DFT results

Formula & Symmetry & Method & Volume [Å3/atom] & experimental value \\
\hline
CaY3Ge3 & R3c & r2SCAN meta-GGA & 25.1 & - \\
CsCa4Ta4VO16 & P21/c & r2SCAN meta-GGA & 13.3 & - \\
orthorhombic Rb₃SbTe₄ & Pnma, orthorhombic & r²SCAN+rVV10 & 43.2 & - \\
α-quartz SiO2 & P3121 & r2SCAN meta-GGA & 12.6 & volume = 12.62 Å³/atom (diffraction) \\
Li2ZnSi & P63/mmc & r2SCAN meta-GGA & 15.6 & Li2ZnSi (P-3m1): volume = 16.06 Å³/atom (diffraction) \\
cubic In₂BaO₄ & Fd3̄m, cubic & HSE06 hybrid DFT & 16.0 & In2BaO4 (P21/c): volume = 14.68 Å³/atom (diffraction) \\
CsPtGa2 & R-3m & r2SCAN meta-GGA & 27.6 & - \\
rhombohedral Sc₁₁CsTe₈Se₈ & R3̄m, rhombohedral & r²SCAN+rVV10 & 30.4 & - \\
orthorhombic Ru₄Pb₄O₁₃ & Pmma, orthorhombic & r2SCAN meta-GGA & 13.0 & - \\
tetragonal ZnRb₂SiTe₄ & I4̄2m, tetragonal & r2SCAN meta-GGA & 34.4 & - \\
rhombohedral CsBO₂ (cesium metaborate) & R3̄c, rhombohedral & r²SCAN+rVV10 & 18.2 & volume = 18.71 Å³/atom (diffraction) \\
trigonal Ti₂Hg₄Te₃S & P3̄m1, trigonal & r2SCAN meta-GGA & 27.1 & - \\
monoclinic MoTl₂O₆ & C2/c, monoclinic & r2SCAN meta-GGA & 13.2 & - \\
cubic InMg₃NaTe₅ & P2₁3, cubic & DFT (PBEsol) & 32.6 & - \\
orthorhombic TiTl₂O₃ & Pnma, orthorhombic & r2SCAN meta-GGA & 19.3 & - \\
Al12Si & Im-3 & r2SCAN meta-GGA & 16.6 & - \\
orthorhombic Al₂NiCa & Cmcm, orthorhombic & r²SCAN+rVV10 & 18.4 & - \\
rhombohedral ZrIn₄S₈ & R3m, rhombohedral & r²SCAN+rVV10 & 23.4 & - \\
tetragonal DyNaO₂ & I4₁/amd, tetragonal & r²SCANh & 13.4 & - \\
monoclinic Sn₈Zn₈Cu₁₆PTe₇Se₂₃Br & Cm, monoclinic & HSEsol & 23.9 & - \\
monoclinic Ba₂₄N₇HF₂₄ & Cm, monoclinic & r²SCANh & 22.9 & - \\
Ca4MgSn5F30 & P-1 & rev-vdW-DF2 & 15.4 & - \\
rhombohedral FeMn₄V₅ & R3̄m, rhombohedral & r2SCAN meta-GGA & 13.3 & - \\
tetragonal BiAlTa₆ & P4/mmm, tetragonal & r2SCAN meta-GGA & 19.6 & - \\